compound & space group & system & measured & theory & remark & result \\
\hline
monoclinic HfZr$_2$N$_3$ & C2/m & (010) surface plane, 9.6 Å slab & - & DFT-PBEsol & - & surface energy γ 2.9 J m⁻² \\
hexagonal HfWN$_2$ & P$\bar{6}$m2 & (11$\bar{2}$0) surface plane, 5.8 Å slab & - & DFT-PBEsol & - & surface energy γ 2.7 J m⁻² \\
cubic YbTe & Fm$\bar{3}$m & (001) surface plane, 12.5 Å slab & bulk YbTe (Fm-3m): band gap 1.7 eV (lower end of a quoted experimental range) & HSE03 & 4f levels left out & computed bandgap 2.1 eV \\
Heusler Co2MnSi & Fm-3m & (110) surface, 3.9 Å film & - & DFT-PBEsol & - & average DOS within approximately ±0.2 eV of the Fermi level 0.903 states/eV per atom; spin polarization ratio near the Fermi energy 9.11 %; largest on-site spin moment 3.143 μ_B \\
monoclinic Ta$_4$NbC$_5$ & C2/m & - & - & DFT-r2SCAN & - & average DOS within approximately ±0.2 eV of the Fermi level 0.316 states/eV per atom \\
Bi1 Ge1 Sb1 Te4 & #160 & 2D slab, 1-layer-thick film & - & optB88-vdW & doubtful: it includes the strain energy of another functional's geometry & E$_{form}$ -0.1 eV per atom \\
Al4P2AsSb & R3m & Te substituting for Sb, 1 in 4 & - & r²SCAN+D3(BJ)-ATM & - & ΔE$_{sub}$ 0.2 eV \\
monoclinic TaWS$_4$ & Cm & ultrathin sheet, 1 monolayer & - & r²SCAN+rVV10 & - & workfunction 6.0 eV \\